cubic perovskite TaKO3 | SCAN | elastic stiffness c33 472 GPa | elastic stiffness c44 109 GPa | elastic stiffness c66 109 GPa; vs experimental value: C44 = 99 GPa (cubic perovskite, single crystal, Brillouin scattering)
calomel (HgCl) | DFT (r2SCAN) | E_f -0.69 eV per atom; vs experimental value: formation enthalpy = -265.22 kJ/mol for Hg2Cl2 (298 K)
Ca4LaO10B3 (Cm) | PBE+D3 | average volume per atom 12.9 Å³/atom; vs experimental value: volume = 13.01 Å³/atom (diffraction)
Ga3Nb5 (I4/mcm) | RPBE | E_f -0.32 eV per atom; vs experimental value: formation enthalpy = -212 kJ/mol (powder, high-temperature direct synthesis calorimetry)
gadolinium orthoferrite (FeGdO3) | B3LYP | E_f -2.80 eV per atom; vs experimental value: formation enthalpy = -1360 kJ/mol (298.15 K, solid-state electrochemical cells and DSC)
Heusler Pd2TiSn (Fm-3m) | vdW-DF-cx | cell parameter a 6.388 Å; vs experimental value: a = 6.335 Å (cubic MnCu2Al-type full Heusler, 300 K, powder XRD)
Pt2Pr (Fd-3m) | MACE-MPA-0 (a learned potential that was trained on PBE), at its own relaxed structure and not DFT's | E_f -1.04 eV per atom
GaCr2C (P6_3/mmc) | revPBE | isotropic shear modulus 108 GPa | polycrystalline Young's modulus E 263 GPa | Poisson's ratio (polycrystalline average) 0.213 | elastic stiffness c11 289 GPa | elastic stiffness c12 67.9 GPa | elastic stiffness c13 92.7 GPa